PBE gives rock-salt ZrC (space group Fm-3m) (remark: without LO-TO splitting) a highest optical phonon frequency at Γ of 420 cm-1. In the lab, it shows a zone-centre TO phonon of 13 THz (zone-centre optical mode, TO and LO not distinguished).
PBEsol gives AlBNSb (space group R3m) (remark: without LO-TO splitting) a highest optical phonon frequency at Γ of 817 cm-1.
PET-OMat-S (machine-learned potential) predicts that wurtzite InAs (space group P6$_{3}$mc) (constrained to the InP lattice) (remark: without LO-TO splitting) has a highest optical phonon frequency at Γ of 231 cm-1. When InAs (P63mc) is measured, the highest zone-centre phonon is 217.2 cm⁻¹ (nanostructure, 78 K, Raman scattering).
PBE predicts that BaSrHfPbO$_{6}$ (space group Pmm2) (remark: without LO-TO splitting) has a highest optical phonon frequency at Γ of 731 cm-1.
PBE predicts that AgPb (space group Pm$\bar{3}$m) (remark: without LO-TO splitting) has a highest optical phonon frequency at Γ of 72 cm-1.
PET-OMAD-S (machine-learned potential) gives TiAgSi$_{2}$ (space group P4/nmm) (remark: without LO-TO splitting) a highest optical phonon frequency at Γ of 320 cm-1.
PBE gives Cd₃SSeTe (space group P3m1, No. 156) (remark: without LO-TO splitting) a highest optical phonon frequency at Γ of 251 cm-1.
revPBE predicts that hexagonal MoP (biaxial ε$_{∥}$ = -3%, (10$\bar{1}$0) plane) (remark: without LO-TO splitting) has a highest optical phonon frequency at Γ of 421 cm-1. Measurements on unstrained MoP (P-6m2) find a highest zone-centre phonon of 409 cm⁻¹ (single crystal, Raman at room temperature).
PET-OMat-S+D3(BJ) (machine-learned potential) gives AsTaBr$_{8}$ (space group P2/m) (constrained to the SbTaBr$_{8}$ lattice) (remark: without LO-TO splitting) a highest optical phonon frequency at Γ of 248 cm-1.
MACE-MPA-0 (machine-learned potential) gives NaNbNCl (space group P$\bar{6}$m2) (remark: without LO-TO splitting) a highest optical phonon frequency at Γ of 592 cm-1.
PET-OMAD-S+D3(BJ) (machine-learned potential) gives rhombohedral LaGaO$_{3}$ (remark: without LO-TO splitting) a highest optical phonon frequency at Γ of 693 cm-1.
PET-OMat-S (machine-learned potential) predicts that ordered In$_{0.5}$Ga$_{0.5}$Sb (space group P3m1) (uniaxial ε_[11$\bar{2}$0] = +2%, ε$_{⊥}$ = 0) (remark: without LO-TO splitting) has a highest optical phonon frequency at Γ of 186 cm-1.
PBE gives rutile-type ZrO$_{2}$ (biaxial ε$_{∥}$ = -2.4%, (100) plane) (remark: without LO-TO splitting) a highest optical phonon frequency at Γ of 762 cm-1. In the lab, unstrained ZrO2 (monoclinic, P21/c) shows a highest zone-centre phonon of 757 cm⁻¹ (highest Raman-active mode, Raman spectroscopy).
PET-OMat-S (machine-learned potential) gives Ti$_{3}$C$_{2}$Cr (space group P6$_{3}$/mmc) (remark: without LO-TO splitting) a highest optical phonon frequency at Γ of 701 cm-1.
PBEsol predicts that rock-salt SnSe (space group Fm-3m) (-0.75% uniaxial strain along [001]) (remark: without LO-TO splitting) has a highest optical phonon frequency at Γ of 51 cm-1.
PBE predicts that B2 NiAl (space group Pm$\bar{3}$m) (under uniaxial strain of -2.4% in the [001] direction) (remark: without LO-TO splitting) has a highest optical phonon frequency at Γ of 293 cm-1.
PBE+D3(BJ) predicts that CuSe (space group P4/nmm) (uniaxial ε_[100] = -2.25%, ε$_{⊥}$ = 0) (remark: without LO-TO splitting) has a highest optical phonon frequency at Γ of 244 cm-1. Measurements on unstrained CuSe (hexagonal CuSe, P63/mmc) find a highest zone-centre phonon of 262 cm⁻¹ (powder, micro-Raman spectroscopy).
PBEsol predicts that ordered Rb$_{0.5}$Na$_{0.5}$HO (space group Pm) (under uniaxial strain of -1% in the [001] direction) (remark: without LO-TO splitting) has a highest optical phonon frequency at Γ of 3716 cm-1.
vdW-DF-C09 gives V$_{2}$CN (space group P4/mmm) (remark: without LO-TO splitting) a highest optical phonon frequency at Γ of 620 cm-1.
PBEsol gives half-Heusler TiPtGe (space group F$\bar{4}$3m) (remark: without LO-TO splitting) a highest optical phonon frequency at Γ of 247 cm-1.
PBEsol predicts that YTaO$_{4}$ (space group P$\bar{4}$m2) (remark: without LO-TO splitting) has a highest optical phonon frequency at Γ of 664 cm-1. Experiment gives YTaO4 (M fergusonite (monoclinic)) a highest zone-centre phonon of 825 cm⁻¹ (Raman-active modes only, Raman spectroscopy).
PBEsol gives LaBiAl2O6 (space group P4/mmm) (remark: without LO-TO splitting) a highest optical phonon frequency at Γ of 748 cm-1.
PBEsol gives ordered Hf$_{0.5}$Ti$_{0.5}$N (space group P4/mmm) (biaxial ε$_{∥}$ = +1.5%, (001) plane) (remark: without LO-TO splitting) a highest optical phonon frequency at Γ of 589 cm-1.
MACE-MPA-0+D3(BJ) (machine-learned potential) predicts that MoSeTe (space group P$\bar{6}$m2) (remark: without LO-TO splitting) has a highest optical phonon frequency at Γ of 316 cm-1.
PW91 predicts that cubic CsO4Cl (space group F-43m) (+1.6% biaxial strain in the (001) plane) (remark: without LO-TO splitting) has a highest optical phonon frequency at Γ of 995 cm-1.
MACE-MPA-0+D3(BJ) (machine-learned potential) gives KLaHf2O6 (space group I-42m) (+1.5% uniaxial strain along [001]) (remark: without LO-TO splitting) a highest optical phonon frequency at Γ of 757 cm-1.
PET-MAD-S 1.6 (machine-learned potential) gives In$_{2}$Al$_{2}$As$_{3}$Bi (space group Pm) (remark: without LO-TO splitting) a highest optical phonon frequency at Γ of 349 cm-1.
PBEsol predicts that ordered Cs$_{2}$Hf$_{0.5}$Ti$_{0.5}$Cl$_{6}$ (space group R$\bar{3}$m) (remark: without LO-TO splitting) has a highest optical phonon frequency at Γ of 363 cm-1.
r2SCAN gives CsRe$_{2}$P$_{2}$ (space group I4/mmm) (remark: without LO-TO splitting) a highest optical phonon frequency at Γ of 409 cm-1.
MACE-MPA-0 (machine-learned potential) gives NbSiC2 (space group R3m) (remark: without LO-TO splitting) a highest optical phonon frequency at Γ of 607 cm-1.
PBEsol predicts that tetragonal BaTiO$_{3}$ (space group P4mm) (under uniaxial strain of +0.5% in the [001] direction) (remark: without LO-TO splitting) has a highest optical phonon frequency at Γ of 529 cm-1. In the lab, unstrained BaTiO3 (P4mm) shows a highest zone-centre phonon of 519 cm⁻¹ (polycrystal, Raman).
LAK gives CsI (space group Fm$\bar{3}$m) ((001)-plane biaxial strain: +3%, cell clamped out of plane) (remark: without LO-TO splitting) a highest optical phonon frequency at Γ of 73 cm-1. In experiments on unstrained CsI (Pm-3m), the highest zone-centre phonon is 63.7 cm⁻¹ (give or take 1.7).